DFT results

| Compound | Space group | System | Theory | Result | experiment |
|---|---|---|---|---|---|
| 6R-PbI2 | - | - | r2SCAN+rVV10 | mean atomic volume 42.6 Å^3/atom | volume 41.84 Å³/atom (diffraction) |
| rutile GeO2 | P42/mnm | (100) surface, 8.9 Å film | r²SCAN | valence band maximum below the vacuum level 8.84 eV | - |
| GaP(110) surface | - | 15.6 Å film | PBE | CBM depth below vacuum 4.13 eV | electron affinity 3.45 eV (single crystal, (110) face, cleaved surface, approximate preliminary value, photoemission) |
| ZrSeTe | P3m1 | - | r²SCAN | electronic density of states near the Fermi level (within about 0.2 eV) 0.185 states/eV per atom; average electron speed at the Fermi level 3.995 10⁵ m/s | - |